With SevenNet-l3i5 (machine-learned potential), we obtain for In5N4P (space group R3m) a volume of 17.8 Å³/atom.

Calculations on Cu4FeS4 (space group #121) (at 4.5 GPa) with PET-OMat-S (machine-learned potential) yield a volume of 15.9 Å³/atom.

Calculations on Ni4LuY3Sb4 (space group #215) with r²SCAN+rVV10 yield a volume of 20.6 Å³/atom.

With PET-OMat-S (machine-learned potential), we obtain for HCl (space group P63mc) a volume of 25.3 Å³/atom. In the lab, HCl (Cmc21) shows a volume of 19.77 Å³/atom (diffraction).

With HISS+SOC, we obtain for La2Si3 (space group #44) a volume of 24.9 Å³/atom.

Calculations on CuZr2As4 (space group #115) with DFT-LDA yield a volume of 17.6 Å³/atom.

With rev-vdW-DF2, we obtain for Ba2CsF5 (space group #139) a volume of 21.8 Å³/atom.

With GGA-PBEsol, we obtain for In6P5As (space group #21) a volume of 25.8 Å³/atom.

With GGA-PBEsol, we obtain for ZnO (space group #131) a volume of 11.9 Å³/atom. Experiment gives ZnO (P63mc) a volume of 11.90 Å³/atom (293 K, diffraction).

With r²SCAN, we obtain for Zn5MgO6 (space group #164) (uniaxial strain ε = -0.5% along [0001]) a volume of 9.6 Å³/atom.

With r²SCAN+D3(BJ), we obtain for Zr2TiSe3S3 (space group #1) a volume of 23.1 Å³/atom.

With MACE-MPA-0 (machine-learned potential), we obtain for Bi3GaIn2Cd3S3 (space group #8) a volume of 31.5 Å³/atom.

With r²SCAN, we obtain for HfZr4Ag (space group P4/mmm) a volume of 22.1 Å³/atom.

With HSE, we obtain for AlGa4As5 (space group #119) a volume of 22.9 Å³/atom.

With GGA-PBEsol, we obtain for Lu2BaO4 (space group #227) a volume of 16.5 Å³/atom.

With PET-OMAD-S (machine-learned potential), we obtain for K4Na3LiS2Se2 (space group Fmm2) a volume of 25.9 Å³/atom.